Compound; Symmetry; System; Theory; Remark; Result; experiment
NiSnO2Cl2; Pmm2; sheet, 1 layer; rev-vdW-DF2; -; net magnetization 0.33 μB per atom; -
MgZnSe₂; P3m1; -; PET-OMAD-S (machine-learned potential); -; formation energy -0.92 eV atom⁻¹; -
W3Mo; Cmmm; -; DFT (PBE); doubtful; average Fermi velocity 7.482 10⁵ m/s; -
Nb₆SiC₂N₃; Amm2; -; PET-MAD-S 1.6 (machine-learned potential); -; formation energy -0.72 eV atom⁻¹; -
Sc₂InN₃; C2/m; N-site C (C_N) (site 4 of 4), 8.33% C; r2SCAN meta-GGA; -; "net spin magnetization integrated over the cell 0.998 μ_B; maximum local spin moment 0.267 μ_B"; -
cubic SrTiO₃; -; Ti-site Sb (Sb_Ti), 1 in 7; DFT (PBEsol); doubtful: two programs disagree under PBEsol; energy of substitution 6.34 eV; -
kotoite-type Mg₃B₂O₆; -; B-site Hg (Hg_B), 12.5% Hg; DFT (PBEsol); -; "lattice parameter along the a axis 4.632 angstrom; length of lattice vector b 5.444 angstrom; c-axis length 8.530 angstrom; average bond length at the dopant site (3 nearest neighbors) 2.047 angstrom; relative change in mean atomic volume 4.856 %"; -
SrAgNiAs2; I-4m2; neutral Ag vacancy, under +2% of biaxial strain in the (001) plane, 25-atom cell; DFT (PBE); -; N(E) within ~0.4 eV of EF 0.476 states/eV per atom; -
rutile-type ZrO₂; P4₂/mnm; (100)-oriented surface, 12.3 Å film; DFT (PBEsol); -; E_vac − E_VBM 7.54 eV; -
CdHgS₂; R3m; -; DFT (PBE); -; computed electronic gap between occupied and empty levels 0.084 eV; -
AgTaS3; Pnma; (001) surface, 18.4 Å film; HSE06@PBE; -; electron affinity 4.86 eV; -
GeSb2SeTe3; R3m; -; DFT-LDA; -; formation energy -0.15 eV atom⁻¹; -
ScAlBr₂Cl₄; P1̄; -; PW91; -; orientationally averaged effective hole mass (harmonic average) 1.104 m_0; -
Ni₆TlAlN₂; P4/mmm; Ni-site Zn (Zn_Ni) (12-fold site), 16.7% Zn; r2SCAN meta-GGA; -; N(E) within ~0.4 eV of EF 0.541 states/eV per atom; -
Ti; P6/mmm; neutral O interstitial, 36-atom cell; DFT (PBEsol); -; maximum host-atom displacement 0.121 angstrom; -
Co₂NiSi₆; P3̄m1; Si-site Sb (Sb_Si) (next to 1 Co and 3 Ni), 1 in 24; DFT-LDA; -; N(E) within ~0.4 eV of EF 0.228 states/eV per atom; -
Li₂Zn₂PAs; R3m; (112̄0)-oriented surface, 6.2 Å film; DFT (PBE); -; surface energy per unit area 0.54 J/m^2; -
NbAs₂; C2/m; -; DFT (PBEsol); -; N(E) within ~0.2 eV of EF 0.094 states/eV per atom; -
SnGe₅; P3m1; Sn-site In (In_Sn), 1 in 4; PET-OMat-S (machine-learned potential); -; energy of substitution 0.33 eV; -
BaGe; Cmcm; Ba-site Ca (Ca_Ba), 1 in 16; PET-MAD-S 1.6 (machine-learned potential); -; energy of substitution 0.23 eV; -
CoNiSi₂; Pmn2₁; -; DFT (PBEsol); -; "lattice parameter along the a axis 3.124 angstrom; length of lattice vector b 5.179 angstrom; c-axis length 5.730 angstrom"; -
Si₂CGe; R3m; (112̄0)-oriented surface, 5.3 Å film; DFT (PBE); -; "mean distance to the closest neighbouring atom 2.010 angstrom; separation of the film's two opposite outermost atomic planes 4.564 angstrom; minimum interatomic distance 1.806 angstrom"; -
ScInAl₂N₄; R3̄m; -; PET-MAD-S 1.6+D3(BJ) (machine-learned potential); -; "G_VRH 158.2 GPa; Young's modulus (Voigt–Reuss–Hill average) 386.7 GPa; elastic stiffness coefficient c11 462.3 GPa; elastic stiffness coefficient c12 135.0 GPa; elastic stiffness coefficient c13 92.91 GPa; elastic stiffness coefficient c33 519.2 GPa"; -
Sn2Ge2SSe3; Pm; sheet, 2 layers; DFT-LDA; doubtful; E_vac − E_VBM 5.02 eV; -
A7 Sb; -; -; PW91; doubtful; N(E) within ~0.2 eV of EF 0.061 states/eV per atom; -
AlIn₃Ga₂Te₄S₄; Pm; -; r2SCAN meta-GGA; doubtful: it includes the strain energy of another functional's geometry; formation energy -0.48 eV atom⁻¹; -
cubic Li₂S; -; (111)-oriented surface, 13.2 Å film; DFT (PBEsol); -; electron affinity 1.16 eV; -
Heusler FeCo2In; Fm-3m; -; DFT (PBEsol); -; lattice parameter along the a axis 5.884 angstrom; a = 5.716 Å (diffraction)
SrCa5SnGeO2; Amm2; -; HSEsol; doubtful: the step to a band edge, which was taken from another method's bands, may not hold here; computed E_gap 0.00 eV; -
BaSrF₄; P4/nmm; (100)-oriented surface, 8.4 Å film; r2SCAN meta-GGA; -; surface energy per unit area 0.54 J/m^2; -
2H-CuGaO2; P63/mmc; Zn substituting for Ga, 12.5% Zn; DFT (PBE); -; "lattice parameter along the a axis 3.036 angstrom; c-axis length 11.53 angstrom; average bond length at the dopant site (6 nearest neighbors) 2.096 angstrom; relative change in mean atomic volume 0.657 %"; -
In₂AlPSb₂; Cm; -; PET-OMAD-S (machine-learned potential); -; formation energy -0.14 eV atom⁻¹; -